{"formula": "tetragonal MgLa2O4", "sg": "I4/mmm", "xc": "r2SCAN meta-GGA", "remark": "without LO-TO splitting", "maximum zone-center phonon frequency (no LO-TO splitting) [1/cm]": 715}
{"formula": "trigonal V5Tl3O14", "sg": "P31m", "xc": "r2SCAN meta-GGA", "volume per atom [Å^3/atom]": 15.4, "experiment": "volume = 15.29 Å³/atom (296 K, diffraction)"}
{"formula": "rhombohedral In2Mg3Se6", "sg": "R3", "case": "valence-band holes", "xc": "r2SCAN with spin–orbit coupling", "highest power factor normalised by the relaxation time at 300 K [×10¹⁰ W/(m K² s)]": 7.2, "highest power factor normalised by the relaxation time at 600 K [×10¹⁰ W/(m K² s)]": 15, "highest power factor normalised by the relaxation time at 900 K [×10¹⁰ W/(m K² s)]": 19}
{"formula": "tetragonal NiAg2F6", "sg": "P4_2/mnm", "xc": "r2SCAN+U", "volume per atom [Å^3/atom]": 13.3}
{"formula": "orthorhombic MoVAlO7", "sg": "Pnma", "xc": "r2SCAN meta-GGA", "mean Al on-site force constant [N/m]": 292, "mean V on-site force constant [N/m]": 684, "mean Mo on-site force constant [N/m]": 1035, "mean O on-site force constant [N/m]": 294}
{"formula": "AgAlGeS4", "sg": "I-4", "xc": "r2SCAN meta-GGA", "remark": "signs depend on the cell's orientation", "lattice contribution to the linear electro-optic coefficient r41 [pm/V]": 1.63, "lattice contribution to the linear electro-optic coefficient r63 [pm/V]": 0.69, "lattice contribution to the linear electro-optic coefficient r13 [pm/V]": 0.45, "lattice contribution to the linear electro-optic coefficient r51 [pm/V]": 0.30}
{"formula": "orthorhombic Ga2Ba2O5", "sg": "Imma", "xc": "r2SCAN meta-GGA", "remark": "has imaginary modes", "lowest phonon frequency ω_min (imaginary shown as negative) [1/cm]": -195, "largest phonon frequency in the Brillouin zone [1/cm]": 874, "ωLO,max at Γ [1/cm]": 874}
{"formula": "cubic AlRhTiMg", "sg": "F-43m", "case": "valence-band holes", "xc": "HSE06 with spin–orbit coupling", "highest power factor normalised by the relaxation time at 300 K [×10¹⁰ W/(m K² s)]": 66, "highest power factor normalised by the relaxation time at 600 K [×10¹⁰ W/(m K² s)]": 130, "highest power factor normalised by the relaxation time at 900 K [×10¹⁰ W/(m K² s)]": 160}
{"formula": "tetragonal Bi2Sr4O", "sg": "I4mm", "case": "valence-band holes", "xc": "r2SCAN with spin–orbit coupling", "remark": "The undoped crystal's own electrons and holes change the coefficient by 10 μV/K or more up to 10¹⁸ per cm³ at 900 K, and the second set's often at heavier doping and lower temperature too. Those values hang on the gap, and on giving electrons and holes the same relaxation time. r2SCAN usually makes a gap too narrow. HSE06 gives these bands a gap of 0.88 eV", "maximum PF/τ at 300 K with a Seebeck coefficient of at least 100 μV/K in magnitude [×10¹⁰ W/(m K² s)]": 5.0}
{"formula": "orthorhombic EuH2", "sg": "Pnma", "case": "at a temperature of 300 K", "xc": "r2SCAN meta-GGA", "frequency at which the normalised accumulated lattice thermal conductivity for 100 nm crystallites reaches 50% [1/cm]": 74, "frequency at which the normalised accumulated lattice thermal conductivity for 100 nm crystallites reaches 90% [1/cm]": 104}
{"formula": "monoclinic V4CrFeO12", "sg": "C2", "case": "at a temperature of 300 K", "xc": "r2SCAN+U", "median free path ℓ of the phonons that carry heat [nm]": 34, "median vg (heat carriers) [km/s]": 3.1, "median τph (heat carriers) [ps]": 9.4}
{"formula": "orthorhombic SnK2I4", "sg": "Cmmm", "xc": "r2SCAN+rVV10", "remark": "has imaginary modes; without LO-TO splitting", "maximum zone-center phonon frequency (no LO-TO splitting) [1/cm]": 141}
{"formula": "monoclinic Pt2NiSe6", "sg": "C2/m", "case": "at a temperature of 600 K", "xc": "r2SCAN+rVV10", "median free path ℓ of the phonons that carry heat [nm]": 57, "median vg (heat carriers) [km/s]": 2.4, "median τph (heat carriers) [ps]": 20}
{"formula": "tetragonal ordered Cu2Cd0.5Zn0.5SnS4", "sg": "P-42m", "xc": "r2SCAN meta-GGA", "remark": "signs depend on the cell's orientation", "piezoelectric stress coefficient e14 [C m⁻²]": 0.27, "piezoelectric stress coefficient e36 [C m⁻²]": 0.13}
{"formula": "CdBr2", "sg": "P63mc", "case": "holes", "xc": "r2SCAN with spin–orbit coupling", "thermopower S with 1e+18 carriers/cm³ at 300 K [μV/K]": 672, "thermopower S with 1e+19 carriers/cm³ at 300 K [μV/K]": 475, "thermopower S with 1e+20 carriers/cm³ at 300 K [μV/K]": 292, "thermopower S with 1e+21 carriers/cm³ at 300 K [μV/K]": 131}
{"formula": "RuAsP", "sg": "P2/m", "case": "at 300 K", "xc": "r2SCAN meta-GGA", "lattice heat conductivity [W m-1 K-1]": 28, "lattice thermal conductivity without isotope scattering [W m-1 K-1]": 30, "κL at 100 nm grain size [W m-1 K-1]": 16, "thermal diffusivity of the lattice [mm²/s]": 12, "isochoric heat capacity per unit volume [MJ/(m³ K)]": 2.31, "anharmonic linewidth/frequency (heat-capacity-weighted, %)": 0.44}